Computed values

rhombohedral Cr₂Se₃, +1.2% (0001) biaxial strain; SevenNet-l3i5 (machine-learned potential); volume per atom: 20.8 Å3/atom; vs lab value: unstrained Cr2Se3 (R-3): volume 19.49 Å³/atom (diffraction)
calcite-type BO₃Sc, under 6 GPa; GGA-PBE; volume per atom: 9.9 Å3/atom; vs lab value: BO3Sc (R-3c) at ambient pressure: volume 9.93 Å³/atom (diffraction)
AlAsGa₂N₄ [P4̄2m]; GGA-PBEsol; volume per atom: 12.1 Å3/atom
AsCd₆Sb₃ [R3̄m]; SevenNet-l3i5 (machine-learned potential); volume per atom: 31.2 Å3/atom
In4GaNAs4 [I-4m2]; GGA-PBEsol; volume per atom: 24.1 Å3/atom
GeBi2S2Te2 [I-4m2]; r²SCAN; volume per atom: 29.9 Å3/atom
L12 Fe₃Pt [Pm3̄m]; r²SCAN; volume per atom: 13.2 Å3/atom; vs lab value: volume 14.49 Å³/atom (diffraction)
β-O₇V₂Zn₂ [C2/m], +2% (010) biaxial strain; GGA-PBEsol; volume per atom: 12.2 Å3/atom; vs lab value: unstrained O7V2Zn2 (C2/m): volume 12.71 Å³/atom (diffraction)
P₂Te₃ [Pnma], -2% (100) biaxial strain; PBE+D3(BJ); volume per atom: 24.9 Å3/atom
HgS₄Zn₃ [Pm], under 4.5 GPa; PET-MAD-S 1.6 (machine-learned potential); volume per atom: 19.9 Å3/atom
nevskite (BiSe), +0.5% (0001) biaxial strain; PET-OMAD-S+D3(BJ) (machine-learned potential); volume per atom: 27.4 Å3/atom; vs lab value: unstrained BiSe (Fm-3m): volume 26.87 Å³/atom (diffraction)
InGaSb2 [P1], Cm order with 58% unlike pairs; MACE-MPA-0 (machine-learned potential); volume per atom: 32.8 Å3/atom
Hf₅N₆Zr [C2/m], -2% (001) biaxial strain; PET-OMAD-S (machine-learned potential); volume per atom: 11.2 Å3/atom
Mo₂S₃Se₅W₂ [Pm], -2.4% (001) biaxial strain; PBE+D3(BJ); volume per atom: 18.2 Å3/atom
GaSb; r²SCAN; volume per atom: 28.8 Å3/atom
NbO₈Ta₂Ti [Immm], +3% [100] uniaxial strain; r²SCAN; volume per atom: 11.6 Å3/atom